formula, space group, functional, result, experimental value
wolframite-type MnMoO4, -, r2SCAN+rVV10, Mn spin moment 3.92 Bohr magnetons, -
Pd3Si, No. 62, revPBE, cell length a 5.931 Å; unit cell dimension b 7.656 Å; c-axis lattice parameter 5.328 Å, "a = 5.735, b = 7.555, c = 5.26 Å (diffraction, on the paper's own axes)"
ThSi, No. 62, BEEF-vdW, average volume per atom 24.3 Å3/atom, volume = 24.08 Å³/atom (diffraction)
diamond cubic Si, Fd-3m, r2SCAN+rVV10, static dielectric constant κ 11.7, static permittivity = 11.7 (diamond)